Calculated properties

[B3LYP] LiCdN (F4̄3m), cell parameters taken from LiZnN: calculated smallest valence-to-conduction band gap at the same k-point = 1.427 eV
[GW (G0W0 from PBE)] dimagnesium silicide (Fm3̄m): calculated smallest valence-to-conduction band gap at the same k-point = 2.439 eV; vs experimental value: smallest direct gap = 2.17 eV (roughly, at 77 K, by reflectivity)
[HSE06@PBE] SrZn₂As₂ (P3̄m1): calculated smallest valence-to-conduction band gap at the same k-point = 1.091 eV
[DFT (PBE)] LuBi₂O₄Cl (P4/mmm): calculated smallest valence-to-conduction band gap at the same k-point = 1.568 eV
[GW (G0W0 from PBE)] diberyllium carbide (Fm3̄m), +3% biaxial (001) strain at constant perpendicular cell length: calculated smallest valence-to-conduction band gap at the same k-point = 4.683 eV
[GW (G0W0 from PBE)] BaCO3 (R3m): calculated smallest valence-to-conduction band gap at the same k-point = 7.312 eV
[DFT (PBE)] CuAu-ordered InGaP₂: calculated smallest valence-to-conduction band gap at the same k-point = 0.748 eV; vs experimental value: InGaP2 (alloy, F-43m): band gap = 1.9 eV (295 K)
[PBE+D3(BJ)] CdCl2-type cadmium dibromide (R3̄m), under an applied pressure of 4 GPa: calculated smallest valence-to-conduction band gap at the same k-point = 2.967 eV; vs experimental value: CdBr2 (R-3m) at ambient pressure: band gap = 4.5 eV
[PBE0@PBE] antifluorite Li2S (Fm-3m), -2% uniaxial strain along [111]: calculated smallest valence-to-conduction band gap at the same k-point = 6.080 eV
[hybrid DFT (HSE06)] rhombohedral tetraaluminium tricarbide, +0.8% strain applied along the [0001] axis: calculated smallest valence-to-conduction band gap at the same k-point = 2.945 eV
[HSE06@PBE] SrGaSiH (P3m1): calculated smallest valence-to-conduction band gap at the same k-point = 1.741 eV
[GW (G0W0 from PBE)] LiBeP (P4/nmm): calculated smallest valence-to-conduction band gap at the same k-point = 2.447 eV
[PBE0@PBE] AlB2N3 (I-4m2), +1.6% biaxial strain in the (001) plane, other dimensions held: calculated smallest valence-to-conduction band gap at the same k-point = 5.589 eV
[DFT (PBEsol)] MgHgSe₂ (R3m): calculated smallest valence-to-conduction band gap at the same k-point = 0.211 eV
[hybrid DFT (HSE06)] half-Heusler LiCdAs (F4̄3m): calculated smallest valence-to-conduction band gap at the same k-point = 0.802 eV
[GW (G0W0 from PBE)] wurtzite AlN (P63mc), +0.5% biaxial strain in the (0001) plane: calculated smallest valence-to-conduction band gap at the same k-point = 5.660 eV; vs experimental value: unstrained AlN (wurtzite, P63mc): band gap = 6.2 eV (300 K, direct)